First-principles data

Compound  Space group  Case  Theory  Remark  Cell volume per atom [Å3/atom]  experiment
Ga4Se3S  P63mc  at 3 GPa  HSE06+D3  -  22.2  -
Ta12AlSi5C6  #189  -  DFT (r2SCAN)  -  13.8  -
VNi  I41/amd  -  DFT (PBEsol)  -  11.7  -
NbMoSe4  #38  -  r²SCAN+D3(BJ)  -  21.3  -
TaNbS4  R3m  -  HSE06+D3(BJ)  -  17.8  -
Ag2In2STe3  C2  at 1.5 GPa  DFT (PBEsol)  -  29.5  -
Sr2TaNO3  #71  +1.5% isotropic strain within the (001) plane  N12  -  14.7  -
LaNd2SnO  #123  +1% isotropic strain within the (001) plane  DFT (PBEsol)  -  23.9  -
Bi2Ge2O7  #227  under uniaxial strain of +2.4% in the [001] direction  DFT (r2SCAN)  -  12.1  -
Sr2Au2PAs  #187  -  rSCAN  -  24.1  -
CrNi3Te4  #160  spin spiral, turn angle 120°  DFT (r2SCAN)  doubtful  22.7  -
Au4Ni  I4/mmm  -  DFT (PBEsol)  -  15.6  -
ZrMnNi2  #47  -  DFT (PBEsol)  not the ground state  13.2  -
zirconium titanate  #119  -  hybrid DFT (HSE06)  -  12.8  -
HfZrNbSb  I4/mmm  -  r²SCAN+D3(BJ)-ATM  -  20.6  -
WTa5Ti2  P-4m2  -  DFT (PBEsol)  -  17.3  -
CaCoNi2Ga4  #166  -  DFT (r2SCAN)  -  15.6  -
Pt7Al  Fm-3m  +3% uniaxial strain along [111]  DFT (PBEsol)  -  15.0  -
Hf2FePdP2  #115  -  DFT-LDA  -  15.8  -
Ru4CoAu4  #139  -  DFT (PBEsol)  -  14.7  -
AgAl4  #166  under uniaxial strain of -3.6% in the [1-100] direction  hybrid DFT (HSE06)  -  16.2  -
Ru4Co5Ni  #187  -  MACE-MPA-0 (machine-learned potential)  -  12.3  -
CuZnGaSe3  #9  -  DFT (r2SCAN)  -  22.2  -
Ag2B2SSe3  #5  ordered, space group C2, 50% unlike pairs  PET-OMat-S (machine-learned potential)  -  18.6  -
Cu8Ge  #139  at 20 GPa  DFT (PBEsol)  -  10.7  -
MnGa2Al6  #189  -  mBEEF  -  15.4  -
bismuth oxyselenide  #139  under uniaxial strain of -1.5% in the [100] direction  hybrid DFT (HSE06)  -  18.3  unstrained Bi2O2Se (I4/mmm): volume = 18.49 Å³/atom (diffraction)
Li9BiSb2  Immm  -0.75% biaxial strain in the (001) plane  hybrid DFT (HSE06)  -  17.4  -
RhSn4  P3121  +1% biaxial strain in the (11-20) plane  MACE-MPA-0 (machine-learned potential)  -  23.8  -
Y3PdZn2  #123  under uniaxial strain of -2.4% in the [001] direction  DFT (PBEsol)  -  21.2  -
CuNi2Se4  #12  -  MACE-MPA-0 (machine-learned potential)  -  17.8  -
SnGe11  #21  -1.5% isotropic strain within the (010) plane  DFT (PBEsol)  -  23.4  -